Calculated properties

r²SCAN+rVV10 predicts that orthorhombic palladium disulfide has a volume of 19 Å3/atom. Measurements on it find a volume of 18.99 Å³/atom (diffraction). r²SCAN gives Nb15MnLaBa7O48 in No. 1 a volume of 14 Å3/atom. r²SCAN gives GaMn2O6 in No. 60 a volume of 9 Å3/atom. r²SCAN predicts that Mg13Y7 in No. 129 has a volume of 26 Å3/atom. r²SCAN gives AuMo2Ti in No. 129 a volume of 16 Å3/atom. r²SCAN gives Na3Ta7N12 in C2/m a volume of 12 Å3/atom. r²SCAN+U predicts that SrNi5Co2O14 in P-1 has a volume of 13 Å3/atom. r²SCAN predicts that Sn2Zr7N6 in No. 164 has a volume of 14 Å3/atom. r²SCAN+rVV10 gives Zn7GeF16 in No. 6 a volume of 12 Å3/atom. r²SCAN predicts that Au2CuTi3 in No. 51 has a volume of 16 Å3/atom. r²SCAN predicts that Rh6Na11KF36 in No. 150 has a volume of 14 Å3/atom. r²SCAN+rVV10 predicts that BiAlB2O6 in No. 148 has a volume of 10 Å3/atom. r²SCAN gives Fe4ThP2 in No. 136 a volume of 14 Å3/atom. r²SCAN predicts that CuSc3O6 in Ibca has a volume of 12 Å3/atom. r²SCAN gives Mn2YGe2 in No. 139 a volume of 18 Å3/atom. r²SCAN+rVV10 gives YGeS in No. 129 a volume of 21 Å3/atom.